Crystal, Symmetry, Case, Method, Remark, Calculated minimum direct energy gap [eV], lab value
(110) GeSiO4 surface, "C2221, No. 20", 10.2 Å thick, HSE06@PBE, -, 5.923, -
Sn3ZnO4, "Pmm2, No. 25", "atomically thin sheet, layer count 2", PBE+D3(BJ), -, 1.669, -
ZrO2, P42/nmc, "(100) surface, 16.3 Å film", HSE06@PBE, -, 5.485, "ZrO2 (tetragonal, P42/nmc): smallest direct gap 5.87 eV (film, nanostructure, 5 nm layers in Al2O3 nanolaminate, Al2O3 absorption subtracted, optical transmission and reflection)"
(010) Ag2GeS3 surface, "Cmc21, No. 36", 7.0 Å thick, DFT-PBEsol, -, 1.316, "bulk Ag2GeS3 (Cmc21): smallest direct gap 2.13 eV (powder, UV-vis diffuse reflectance)"
Sn3S2Se4, "R3, No. 146", "atomically thin sheet, 1L", PBE+D3(BJ), -, 1.295, -
(110) cubic boron nitride surface, -, 6.4 Å thick, RPBE, -, 2.626, "BN (hexagonal layered, P63/mmc): smallest direct gap 6.36 eV (film, 300 K, photocurrent excitation spectroscopy)"
(11-20) ScAlN2 surface, "P3m1, No. 156", 5.0 Å thick, DFT-PBE, -, 1.739, -
(001) B1 rubidium chloride surface, -, 9.8 Å thick, PBE+D3(BJ), -, 4.814, bulk RbCl (Fm-3m): band gap 8.5 eV
CuPt-ordered GaAlAs2, -, -, DFT-HSE06, -, 1.881, -
In6PN5, P31m, "(10-10) surface, 16.4 Å film", DFT-HSE06, -, 1.010, -
β-silicon carbide, -, -, SCAN, -, 5.055, "smallest direct gap 6.0 eV (cubic, 300 K)"
Janus PtSSe, "P3m1, No. 156", "atomically thin sheet, layer count 2", DFT-PBEsol, -, 0.867, -
thallium gallium telluride (TlGaTe2), "I4/mcm, No. 140", "(101) facet, 5.3 Å thick", HSE06@PBE, -, 1.181, -
CdZnS2, R3m, -, HSE06@PBE, -, 2.234, -
gallium oxide (Ga2O3), -, "(0001)-oriented film, about 9 Å thick, with lutetium in place of the outermost gallium", DFT-PBE, doubtful, 1.714, -
low cristobalite (silica), -, "(001) facet, 8.8 Å thick", HSE06@PBE, -, 5.439, "bulk SiO2 (P42/mnm): optical gap 8.75 eV (single crystal, 290 K, optical absorption threshold)"